First-principles data

- Ge2Bi2S5 (P-3m1), -1.2% biaxial strain in the (0001) plane: r2SCAN+rVV10 cell volume per atom 22.9 Å³ per atom
- In₄CdP₄S (R3m), (0001) biaxial strain, ε = +2%: PET-OMat-S (machine-learned potential) cell volume per atom 27.2 Å³ per atom
- ordered Mg₀.₅Hg₀.₅Te₀.₁₂₅S₀.₁₂₅Se₀.₇₅ (Cm): DFT-PBEsol cell volume per atom 27.8 Å³ per atom
- Ag3AsSe4 (P-43m): DFT-PBEsol cell volume per atom 25.3 Å³ per atom
- InSr₂ (P-62m): DFT-r2SCAN cell volume per atom 40.3 Å³ per atom
- BaF₂ (P4/nmm), uniaxially strained by -1.5% along [110]: r2SCAN+D3(BJ)-ATM+SOC cell volume per atom 17.8 Å³ per atom [measured: unstrained BaF2 (Fm-3m): volume 19.86 Å³/atom (diffraction)]
- C10H6Se2 (P-1), at 1 GPa: r2SCAN+D3(BJ) cell volume per atom 10.9 Å³ per atom [measured: C10H6Se2 (P-1) at ambient pressure: volume 12.25 Å³/atom (298 K, diffraction)]
- Mn₄WNb (P-3m1), (0001) biaxial strain, ε = +1%: PET-MAD-S 1.6 (machine-learned potential) cell volume per atom 12.6 Å³ per atom
- Zr2Te (P63/mmc): DFT-r2SCAN cell volume per atom 24.6 Å³ per atom
- In₄AgCo₂Ti₄ (P2/m), (001) biaxial strain, ε = -2.4%: DFT-PBEsol cell volume per atom 16.6 Å³ per atom
- GaAuNa₂F₆ (C2/m): DFT-r2SCAN cell volume per atom 14.0 Å³ per atom
- CrSi (P213), +3% biaxial strain in the (110) plane: DFT-PBEsol cell volume per atom 12.2 Å³ per atom [measured: unstrained CrSi (P213): volume 12.33 Å³/atom (diffraction)]